Computed values

Compound; Symmetry; Case; observed; Functional; Remark; Result
As1 Nb4 P5 Ta2; Cm; -1% strain applied along the [010] axis; -; DFT (PBEsol); -; "energy relative to the unstrained cell 1.097 meV/atom; uniaxial stress, positive in tension -2.397 GPa"
beta-brass (CuZn); Pm-3m; -; volume 12.77 Å³/atom (diffraction); RPBE; -; volume 13.3 Å³ per atom
Sn2HfTiO6; Amm2; -; -; LAK; -; computed smallest direct gap 2.355 eV
Li1 Pt7; Fm-3m; -; -; DFT (PBEsol); -; energy of formation -0.24 eV per atom
Li2 O7 W2; P-1; (001) biaxial strain, ε = -1%; unstrained Li2 O7 W2 (P-1): optical gap 4.03 eV (powder, absorption onset in UV-Vis diffuse reflectance); r2SCAN meta-GGA; -; computed smallest direct gap 4.002 eV
ordered Si₀.₅Sn₀.₅; P6₃mc; -; -; DFT (PBE); -; volume 27.9 Å³ per atom
CdMgC2S6; R-3; -0.5% biaxial strain in the (0001) plane; -; HSE06@PBE; -; computed band gap 1.75 eV
B2 Mn1; P6/mmm; (0001) biaxial strain, ε = +3%; unstrained B2 Mn1 (AlB2 type, P6/mmm): saturation moment per atom 0.0833 μB (bulk magnetic measurements); DFT-LDA; -; net moment 0.00 μB per atom
L10 FePt; P4/mmm; at 10 GPa; FePt (P4/mmm) at ambient pressure: volume 13.70 Å³/atom (diffraction); AM05; -; volume 12.8 Å³ per atom
CaMnF4; I4/mcm; +1.2% biaxial strain in the (001) plane; -; SevenNet-l3i5 (machine-learned potential); without LO-TO splitting; top optical phonon 411 cm⁻¹
rock-salt InAs; Fm-3m; +1.6% uniaxial strain along [110]; unstrained InAs (F-43m): volume 27.79 Å³/atom (diffraction); DFT (PBEsol); -; volume 22.7 Å³ per atom
Cr2Te3; P-31c; -; -; DFT (PBEsol); doubtful: the average over energy may be far from the value at the Fermi level itself, and can even change the other way; density of states within about 0.4 eV of the Fermi level 0.415 states/eV per atom